MgZn6O7 in R3m, (0001)-plane biaxial strain: +1%; rigid-ion Morse (force field); volume per atom: 12 Å^3/atom
lithium formate monohydrate (LiCH3O3), (001)-plane biaxial strain: -1%; PBE+D3(BJ); unit-cell parameter a: 9.818 angstrom; c-axis lattice parameter: 4.864 angstrom; volumetric mass density: 1.537 g/cm³; average distance from each atom to its closest neighbor: 1.207 angstrom; d_min(H–first shell): 0.990 angstrom; distance from hydrogen to the furthest atom in its first coordination sphere: 1.109 angstrom [expt.: LiCH3O3 (Pna21): a = 9.986, b = 6.488, c = 4.852 Å (single crystal, 290 K, single-crystal X-ray diffraction, on the paper's own axes)]
TiCl2 in P-3m1, at 1 GPa; optB88-vdW; N(E) within ~0.2 eV of EF: 0.679 states/eV per atom
zirconium(IV) nitride in I-43d; DFT-r2SCAN; calculated Eg: 1.9 eV [expt.: Zr3N4 (cubic Th3P4 type, I-43d): band gap = 1.6 eV (direct; spectroscopy combined with theory, soft X-ray spectroscopy)]
rock-salt magnesium sulfide, (111)-plane biaxial strain: +2.25%; GW (G0W0 from PBE); calculated direct band gap: 4.768 eV
BiSbSeTe2, 2D sheet; WC (remark: doubtful: it includes the strain energy of another functional's geometry); E_form: -0.2 eV/atom
CoNiSi4 in P4/mmm, (001)-plane biaxial strain: -4.5%; DFT (LDA); volume per atom: 12 Å^3/atom
HgCdS2 in P63mc, +2.25% shear strain between [0001] and [11-20]; B3PW91; calculated direct band gap: 1.337 eV
ordered LiTa0.5Nb0.5O3 in R-3, (0001)-plane biaxial strain: +1.5%; DFT-PBE (remark: without LO-TO splitting); highest-frequency Γ mode without LO–TO splitting: 860 cm⁻¹
Ta2Nb4C3 in C2/m, C2/m atomic arrangement with 44% mixed pairs; MACE-MPA-0 (machine-learned potential); volume per atom: 14 Å^3/atom
ordered TiSi0.5Ge0.5 in C2/m, (001)-plane biaxial strain: +1.2%; PBE+SOC; N(E) within ~0.2 eV of EF: 0.545 states/eV per atom
La2HfGeO7 in Cm, under 5 GPa; DFT-PBE; volume per atom: 13 Å^3/atom